DFT results

* LuNiC2 (space group Amm2): revPBE+D3 speed of sound for longitudinal waves 5.82 km/s, transverse sound speed c_T 3.41 km/s, characteristic Debye temperature Θ 499 K; vs observed: LuNiC2 (monoclinic CDW superstructure, Cm): Debye temperature 500 K (single crystal, calorimetric, low temperature specific heat)
* A7 Sb: PBE0 characteristic Debye temperature Θ 213 K; vs observed: Debye temperature 200 K (calorimetric, heat capacity Debye fit)
* SrCu2O2 (space group I4_1/amd), r²SCAN-relaxed geometry: r2SCAN0 calculated band-gap energy 4.17 eV; vs observed: optical gap 3.3 eV (tetragonal, direct, approximate)
* Li2MoO4 (space group R-3): DFT-LDA speed of sound for longitudinal waves 4.61 km/s, transverse sound speed c_T 2.19 km/s, characteristic Debye temperature Θ 309 K
* KAsSe2 (space group Cc): DFT (PBE) formation energy per atom -0.63 eV/atom
* ilmenite CoTiO3: vdW-DF3-opt2 cell parameter a 5.019 Å, cell parameter along the c axis 13.877 Å; vs observed: a = 5.066, c = 13.918 Å (ilmenite type, 298 K, X-ray diffraction)
* BeAl2O4 (space group Pnma): vdW-DF3-opt2 C33 500 GPa, C44 140 GPa, C66 140 GPa
* spinel CdCr2S4 (space group Fd-3m): r2SCAN+D3 (remark: D3 may have made this false) calculated min. direct gap 1.38 eV
* CdSnP2 chalcopyrite: DFT-LDA electronic dielectric constant 13.5; vs observed: electronic permittivity 10 (chalcopyrite)
* ferruccite (NaBF4): r2SCAN+D3 cell parameter a 6.726 Å, unit cell dimension b 6.038 Å, cell parameter along the c axis 6.730 Å; vs observed: a = 6.842, b = 6.272, c = 6.795 Å (293 K, synchrotron powder XRD, on the paper's own axes)
* defect stannite HgIn2Te4: revPBE+D3 cell parameter a 6.169 Å, cell parameter along the c axis 12.441 Å; vs observed: a = 6.186, c = 12.37 Å (defect stannite)
* KB6 (space group Pm-3m): revTPSS cell parameter a 4.205 Å; vs observed: a = 4.232 Å